Computed values

Ti3W3Al2C4 (#164) by rev-vdW-DF2 -> DOS within ~0.4 eV of EF 0.351 states/eV per atom
BaMn2As2 (#139), FM by GGA-PBEsol -> DOS within ~0.4 eV of EF 0.698 states/eV per atom, spin polarization near the Fermi level -19.91 %, largest on-site spin moment 1.815 μ_B [experimental value: BaMn2As2 (I4/mmm): ordered moment = 3.88 μB (for Mn, at 10 K, by neutron diffraction, on a powder)]
Ga2Al4NSb5 (P3m1) by GGA-PBE -> DOS within ~0.4 eV of EF 0.155 states/eV per atom
Nb5Si3 (#193), under biaxial strain of -2% in the (11-20) plane by GGA-PBEsol (remark: doubtful: the average over energy may be far from the value at the Fermi level itself, and can even change the other way) -> DOS within ~0.4 eV of EF 0.679 states/eV per atom
HfNbSi2O8 (#3) by GGA-PBEsol (remark: doubtful: the average over energy may be far from the value at the Fermi level itself, and can even change the other way) -> DOS within ~0.4 eV of EF 0.309 states/eV per atom
In3Cu5O4 (C2/m) by GGA-PBE -> DOS within ~0.4 eV of EF 0.242 states/eV per atom
Mo3Al8 (C2/m) by LDA -> DOS within ~0.4 eV of EF 0.203 states/eV per atom
Ti4Nb3Al9 (#123), under biaxial strain of -3% in the (001) plane by GGA-PBE -> DOS within ~0.4 eV of EF 0.627 states/eV per atom
HfWTi2O8 (Pmm2), -1.5% biaxial strain in the (001) plane by LDA -> DOS within ~0.4 eV of EF 0.135 states/eV per atom
LuFe6Ge3Si3 (P-6m2), +2.4% uniaxial strain along [0001] by GGA-PBEsol -> DOS within ~0.4 eV of EF 0.779 states/eV per atom, spin polarization near the Fermi level -41.44 %, largest on-site spin moment 1.350 μ_B, σ (uniaxial, tension positive) 6.962 GPa
BaSrPt10 (P6/mmm), -1% biaxial strain in the (0001) plane by GGA-PBE -> DOS within ~0.4 eV of EF 0.728 states/eV per atom, elastic strain energy 2.978 meV per atom, half-trace of the in-plane stress tensor (compression negative) -2.421 GPa
GeBiSbTe4 (#12), +1% biaxial strain in (010), no Poisson relaxation by r²SCAN (remark: doubtful: the average over energy may be far from the value at the Fermi level itself, and can even change the other way) -> DOS within ~0.4 eV of EF 0.410 states/eV per atom
ordered Ta0.5Nb0.5C (#174), pressure: 7.5 GPa by RPBE -> DOS within ~0.4 eV of EF 0.521 states/eV per atom
TiTa5Al2C4 (#156), -2.4% strain applied along the [11-20] axis by GGA-PBEsol -> DOS within ~0.4 eV of EF 0.274 states/eV per atom
Pt2NiAg2Cu7 (#25), under biaxial strain of +2% in the (001) plane by r²SCAN -> DOS within ~0.4 eV of EF 0.419 states/eV per atom
Sn4S4Se3Te (#156), -1% strain applied along the [11-20] axis by LDA -> DOS within ~0.4 eV of EF 0.172 states/eV per atom
TiMo2C3 (#187), under biaxial strain of +3% in the (0001) plane by GGA-PBEsol -> DOS within ~0.4 eV of EF 0.467 states/eV per atom
CoCuTe4 (#14), under biaxial strain of -1.5% in the (001) plane by LDA -> DOS within ~0.4 eV of EF 0.419 states/eV per atom, elastic strain energy 6.164 meV per atom, half-trace of the in-plane stress tensor (compression negative) -3.199 GPa
TiMoN2 (#174) by LDA (remark: doubtful) -> DOS within ~0.4 eV of EF 0.241 states/eV per atom
RhPtPb4 (Cmme), +2% uniaxial strain along [100] by r²SCAN (remark: doubtful) -> DOS within ~0.4 eV of EF 0.486 states/eV per atom
Co3NiSi8 (#65), +2% strain along the [010] axis, no transverse cell relaxation by r²SCAN -> DOS within ~0.4 eV of EF 0.248 states/eV per atom, elastic strain energy 3.915 meV per atom, σ (uniaxial, tension positive) 4.934 GPa
TiTaC2 (#166) by r2SCAN+rVV10 -> DOS within ~0.4 eV of EF 0.272 states/eV per atom
ScSe (#164), under biaxial strain of +2% in the (0001) plane by PBE+D3(BJ) -> DOS within ~0.4 eV of EF 0.466 states/eV per atom, elastic strain energy 6.118 meV per atom, half-trace of the in-plane stress tensor (compression negative) 2.235 GPa
Fe15Co (#221) by GGA-PBEsol -> DOS within ~0.4 eV of EF 0.897 states/eV per atom, spin polarization near the Fermi level 27.63 %, largest on-site spin moment 2.248 μ_B